Benchmark for C9H8N2O (P21)

Volume: calculated: r²SCAN+rVV10 8.73 Å³/atom | measured: 9.17 Å³/atom (130 K, diffraction)